Simulation summary

Formula	Symmetry	System	experimental value	Functional	Remark	Theoretical band gap [eV]
B2 ScAg	Pm-3m	-	-	LDA (VWN)	-	0.00
Tc (technetium)	Fm-3m	-	Tc (P63/mmc): band gap 0 eV (a metal, no gap)	DFT-PBEsol	-	0.00
body-centered cubic metallic lithium	-	-2.25% (111) biaxial strain, out-of-plane dimension fixed	unstrained Li (bcc, Im-3m): band gap 0 eV (a metal, no gap)	DFT-r2SCAN	-	0.00
LiKSe	P4/nmm	-	-	GW (G0W0@PBE)	-	4.26
AuYGe	P63mc	at the lattice parameters of LuAuGe	unstrained AuYGe (P63mc): band gap 0 eV (a metal, no gap)	DFT-PBE	-	0.00
SiO2 (silicon(IV) oxide)	Cc	under 3 GPa pressure	SiO2 (amorphous, fused silica) at ambient pressure: band gap 9.0 eV (298 K)	HSE06@PBE	-	7.80
In3P2As	P3m1	-	-	DFT-PBEsol	doubtful: the gap is so narrow that the bands may be crossed or inverted	0.14
cubic tripotassium bismuthide	-	-	-	DFT-PBE	-	0.30
zinc blende aluminium arsenide	-	biaxial ε∥ = -2.25%, (001) plane	unstrained AlAs (F-43m): band gap 2.16 eV (approximate)	DFT-HSE06	-	2.01
GaBNP	P3m1	-	-	DFT (LDA)	-	0.51
macedonite (lead titanium oxide)	-	+2.4% (001) biaxial strain, out-of-plane dimension fixed	-	GW (G0W0@PBE)	-	3.54
zinc blende beryllium telluride	-	biaxial ε∥ = +3.6%, (110) plane	unstrained BeTe (F-43m): band gap 2.8 eV (indirect)	PBE+D4	-	1.76
GaAlSb2	P-4m2	at 6 GPa	-	DFT-HSE06	-	1.19
Zn2MgO3	I-4m2	ε_[001] = +1.5%, uniaxial	Zn2MgO3 (alloy, P63mc): band gap 3.99 eV (film, optical transmission)	PBE+D3(BJ)	-	1.57
YScCu2	Fm-3m	-	-	DFT-PBE	-	0.00
rock salt sodium fluoride	-	ε_[111] = +1%, uniaxial	unstrained NaF (Fm-3m): band gap 11.5 eV	DFT-PBE	-	6.08
3C-SiC	F-43m	-2% uniaxial strain along [110]	unstrained SiC (F-43m): band gap 2.3 eV	WC	-	1.07
SrSe (strontium monoselenide)	Fm-3m	at the lattice parameters of BaSe	unstrained SrSe (NaCl type, Fm-3m): band gap 3.81 eV (single crystal, 2 K, indirect, X conduction band to Γ valence band)	GW (G0W0@PBE)	-	3.66
B3N2As	I-4m2	-	-	DFT (LDA)	-	0.75
ordered ZnS0.5Te0.5	R3m	ε_[0001] = -1%, uniaxial	unstrained ZnS0.5Te0.5 (alloy): band gap 2.36 eV	DFT (LDA)	-	0.34
GeSiC2	P-6m2	+0.75% shear strain between [11-20] and [0001]	-	r²SCAN+rVV10	-	1.72
BN	F-43m	+2.4% uniaxial strain along [110], other dimensions held	unstrained BN (β, F-43m): band gap 6.27 eV (indirect)	GW (G0W0@PBE)	-	5.77
Al2Ru	Fddd	-	band gap 0.3 eV (polycrystal, 95% dense, Arrhenius fit of resistivity above 500 K)	DFT-PBE	doubtful: the gap is so narrow that the bands may be crossed or inverted	0.07
Mg2CaAs2	P-3m1	at the lattice parameters of CaMg2Sb2	-	PBEsol+D3(BJ)	-	0.90